Calculated properties

Crystal; Symmetry; Theory; Remark; Result; expt.
Ba2LaOsO6; R-3; PBE0; -; "largest atomic moment 1.44 μB; magnetisation 0.00 T; lead of parallel spins over the best other order -30 meV per magnetic atom"; -
Ni2(PO4)F; C2/m; r2SCAN+U; -; "largest atomic moment 1.73 μB; magnetisation 0.00 T; lead of parallel spins over the best other order -7 meV per magnetic atom"; -
Fe2In2Cr7S16; Pm; DFT-r2SCAN; -; "largest atomic moment 3.60 μB; magnetisation 0.27 T; lead of parallel spins over the best other order -60 meV per magnetic atom"; -
ThUHg6; P4/mmm; DFT-PBE; -; "largest atomic moment 2.78 μB; magnetisation 0.00 T; size of the spin polarisation at Fermi level 0.0 %; lead of parallel spins over the best other order 0.0 meV per magnetic atom"; -
layered perovskite K2NiF4; -; DFT-PBE; -; "largest atomic moment 1.58 μB; magnetisation 0.00 T; lead of parallel spins over the best other order -130 meV per magnetic atom"; ordered moment 2 μB (K2NiF4 type, for Ni)
Th3UO8; Cmmm; DFT-r2SCAN; the magnetic order is undecided; "largest atomic moment 1.73 μB; magnetisation 0.13 T; lead of parallel spins over the best other order 0.0 meV per magnetic atom"; -
UO2; Immm; DFT-r2SCAN; -; "largest atomic moment 1.71 μB; magnetisation 0.57 T"; UO2 (fluorite, Fm-3m): ordered moment 1.74 μB (for U, 5 K)
Eu2Sc5O9; C2/m; DFT-r2SCAN; -; "largest atomic moment 6.61 μB; magnetisation 0.00 T; size of the spin polarisation at Fermi level 0.0 %; lead of parallel spins over the best other order -2 meV per magnetic atom"; -
hexagonal MnSb; -; DFT-PBE; -; "largest atomic moment 3.24 μB; magnetisation 0.91 T; size of the spin polarisation at Fermi level 1 %; lead of parallel spins over the best other order 31 meV per magnetic atom"; ordered moment 3.3 μB (powder, for Mn, 293 K, form factor extrapolated to H = 0, neutron diffraction), saturation magnetisation 0.892 T (hexagonal)
GdAsTe; P-62m; DFT-PBE; -; "largest atomic moment 6.94 μB; magnetisation 0.00 T; size of the spin polarisation at Fermi level 0.0 %; lead of parallel spins over the best other order -2 meV per magnetic atom"; -
CoMnMoO6; P-421m; r2SCAN+rVV10; -; "largest atomic moment 2.43 μB; magnetisation 0.00 T; size of the spin polarisation at Fermi level 0.0 %; lead of parallel spins over the best other order -9 meV per magnetic atom"; -
Co3Pt; R-3m; DFT-r2SCAN; -; "largest atomic moment 2.06 μB; magnetisation 1.47 T; size of the spin polarisation at Fermi level 58 %; lead of parallel spins over the best other order 101 meV per magnetic atom"; Co3Pt (hexagonal, P63/mmc): saturation magnetisation 1.382 T
K2MnBi2; Ibam; DFT-r2SCAN; -; "largest atomic moment 4.02 μB; magnetisation 0.18 T; size of the spin polarisation at Fermi level 100 %; lead of parallel spins over the best other order 12 meV per magnetic atom"; -
NaFeN; P4/nmm; DFT-r2SCAN; -; "largest atomic moment 2.79 μB; magnetisation 0.00 T; size of the spin polarisation at Fermi level 0.0 %; lead of parallel spins over the best other order -303.7 meV per magnetic atom"; -
K2MnCr2Te5; P3m1; r2SCAN+rVV10; the magnetic order is undecided; "largest atomic moment 4.36 μB; magnetisation 0.43 T; lead of parallel spins over the best other order 0.1 meV per magnetic atom"; -
Rb3Mn2Ge2O8; P1; DFT-PBE; -; "largest atomic moment 3.56 μB; magnetisation 0.00 T; lead of parallel spins over the best other order -2 meV per magnetic atom"; -
Rb4Fe3Cl12; I4/mmm; DFT-HSE06; -; "largest atomic moment 4.03 μB; magnetisation 0.00 T"; -
V2O(PO4); P-1; r2SCAN+rVV10; -; "largest atomic moment 1.97 μB; magnetisation 0.00 T; lead of parallel spins over the best other order -263 meV per magnetic atom"; "V2O(PO4) (C2/c): ordered moment 1.2 μB (single crystal, for V, 4 K, single-crystal neutron diffraction); VP0.5O2.5 (alloy, C2/c): saturation moment per atom 0.0675 μB (2 K, magnetisation)"
L10 CoNi; P4/mmm; DFT-PBE; -; "largest atomic moment 1.76 μB; magnetisation 1.26 T; size of the spin polarisation at Fermi level 71 %; lead of parallel spins over the best other order 74 meV per magnetic atom"; "Co0.5Ni0.5 (alloy, fcc, Fm-3m): saturation moment per atom 1.173 μB (298 K); CoNi (Fm-3m): ordered moment 1.8 μB (for Co, neutron diffraction)"
KCoO2; I-42d; r2SCAN+U; -; "largest atomic moment 2.73 μB; magnetisation 0.00 T; lead of parallel spins over the best other order -228 meV per magnetic atom"; -
SrMoO3; P-1; r2SCAN+U; -; "largest atomic moment 1.03 μB; magnetisation 0.00 T; lead of parallel spins over the best other order -90 meV per magnetic atom"; -
NiMnFeF6; P312; DFT-PBE; -; "largest atomic moment 4.05 μB; magnetisation 0.75 T"; -
Pa2CuGa6; Fm-3m; DFT-r2SCAN; -; "largest atomic moment 0.67 μB; magnetisation 0.13 T; size of the spin polarisation at Fermi level 38 %; lead of parallel spins over the best other order 7 meV per magnetic atom"; -
CeU2O6; I4/mmm; r2SCAN+U; -; "largest atomic moment 1.56 μB; magnetisation 0.38 T; size of the spin polarisation at Fermi level 100 %; lead of parallel spins over the best other order 14 meV per magnetic atom"; -
FeWCl5; C2/m; r2SCAN+U; -; "largest atomic moment 3.57 μB; magnetisation 0.00 T; lead of parallel spins over the best other order -12 meV per magnetic atom"; -
Ti3W5Cu6; P4mm; DFT-PBE; -; "largest atomic moment 0.30 μB; magnetisation 0.02 T; size of the spin polarisation at Fermi level 5 %; lead of parallel spins over the best other order 0.0 meV per magnetic atom"; -
Sr2CrWO6; Fm-3m; DFT-r2SCAN; -; "largest atomic moment 2.15 μB; magnetisation 0.19 T; size of the spin polarisation at Fermi level 100 %; lead of parallel spins over the best other order 234 meV per magnetic atom"; -
Ni2SBr2; P-3m1; r2SCAN+rVV10; -; "largest atomic moment 1.39 μB; magnetisation 0.00 T; lead of parallel spins over the best other order -190 meV per magnetic atom"; -
Cs2CoO3; Cmcm; r2SCAN+U; -; "largest atomic moment 2.85 μB; magnetisation 0.00 T; lead of parallel spins over the best other order -295.7 meV per magnetic atom"; -
Cs2AgReCl6; Fm-3m; DFT-r2SCAN; -; "largest atomic moment 1.28 μB; magnetisation 0.00 T; lead of parallel spins over the best other order -2 meV per magnetic atom"; -
MnSeO3; P-31m; r2SCAN+U; -; "largest atomic moment 4.22 μB; magnetisation 0.00 T; lead of parallel spins over the best other order -62 meV per magnetic atom"; MnSeO3 (Pnma): ordered moment 4.64 μB (for Mn, 2.6 K, neutron powder diffraction)
LaMnSi2; Cmcm; DFT-PBE; -; "largest atomic moment 1.87 μB; magnetisation 0.30 T; size of the spin polarisation at Fermi level 15 %; lead of parallel spins over the best other order 1 meV per magnetic atom"; ordered moment 2.07 μB (for Mn, give or take 0.19, at 2 K, by neutron diffraction, on a powder), net moment 0.45 μB/atom (extrapolated to infinite field, at 4.2 K, by magnetic measurements, on a polycrystal)